Calculated properties

| crystal | space group | system | functional | remark | result | measured |
|---|---|---|---|---|---|---|
| HfTa<sub>2</sub>Si<sub>3</sub>C<sub>6</sub> | P3m1 | - | HSE06 | - | theoretical energy gap 0.00 eV | - |
| PoO<sub>2</sub> | Fm-3m | +3% equibiaxial strain in (001), other strain components zero | HSE06 | - | average nearest-neighbor distance ⟨d<sub>NN</sub>⟩ 2.396 angstrom; minimum distance from Po to its nearest neighbors 2.396 angstrom; longest center-to-vertex distance in the Po coordination polyhedron 2.396 angstrom | - |
| Sn5S2Se2Te | R3m | - | LDA | - | mean atomic volume 25.5 Å³/atom | - |
| AuBiOTe | P4/nmm | - | HISS+SOC | - | theoretical energy gap 0.41 eV | - |
| fluorite-type SrCl<sub>2</sub> | Fm-3m | - | r2SCAN+D3(BJ) | - | mean atomic volume 28.0 Å³/atom | volume = 28.23 Å³/atom (diffraction) |
| SnHfS<sub>4</sub> | P-3m1 | +1.5% equibiaxial strain in (0001), other strain components zero | r2SCAN+D3(BJ) | - | average nearest-neighbor distance ⟨d<sub>NN</sub>⟩ 2.565 angstrom; minimum distance from Sn to its nearest neighbors 2.579 angstrom; longest center-to-vertex distance in the Sn coordination polyhedron 2.579 angstrom | - |
| GaSbTa<sub>2</sub>O<sub>8</sub> | P2 | - | PBEsol | doubtful | CBM effective mass 1.71 m_0 | - |
| TiTa<sub>2</sub>Si<sub>3</sub>C<sub>6</sub> | P3m1 | - | HSE06 | - | mean atomic volume 12.0 Å³/atom | - |
| CaC<sub>2</sub> | P4<sub>2</sub>/mnm | - | vdW-DF3-opt1 | - | mean atomic volume 16.7 Å³/atom | CaC2 (P-1): volume = 16.32 Å³/atom (diffraction) |
| NaGeP | R3m | - | LDA | - | CBM effective mass 0.27 m_0 | - |
| AlNbTi | P6<sub>3</sub>/mmc | [11-20]–[1-100] shear strain: +1.2% | r²SCAN | - | theoretical energy gap 0.00 eV | - |
| Sn<sub>4</sub>Sr<sub>2</sub>Sb<sub>3</sub>As | Cm | - | optB88-vdW | - | mean atomic volume 33.5 Å³/atom | - |
| Sn<sub>2</sub>CN<sub>4</sub> | Aea2 | under uniaxial strain of -1.2% in the [001] direction | LDA | - | theoretical energy gap 1.75 eV | - |
| IrO2 | P42/mnm | - | r²SCAN | - | phonon resistivity ρ<sub>ph</sub> perpendicular to c at T = 300 K 7.356 μΩ-cm; ρ<sub>ph</sub>(300 K) along c 12.21 μΩ-cm; electron-phonon coupling constant λ 0.166; mean free path of electrons at 300 K 15.54 nm | resistivity = 28 μΩ cm (rutile, single crystal, in the basal plane, 300 K, resistivity), resistivity = 49 μΩ cm (rutile, single crystal, along c, 300 K, resistivity) |
| RhAsSe | Pca2<sub>1</sub> | - | PET-MAD-S 1.6 (machine-learned potential) | - | lowest ω<sub>opt</sub>(Γ) (< 0 if imaginary) 119.0 cm⁻¹; direction-averaged lattice contribution to the thermal conductivity at 300 K 25.52 W/m-K; average κ<sub>L</sub> at 300 K (isotopically pure) 27.12 W/m-K | - |
| Mg<sub>2</sub>SSe | R-3m | ε<sub>biax</sub> = +0.5% in the (0001) plane | TASK | - | theoretical energy gap 4.31 eV | - |